Benchmark for C5H7Br3N2 (P21/c)

### Volume
| source | value | notes |
|---|---|---|
| r2SCAN+rVV10 | 12.64 Å³/atom | calculated |
| measured | 12.98 Å³/atom | 150 K, diffraction |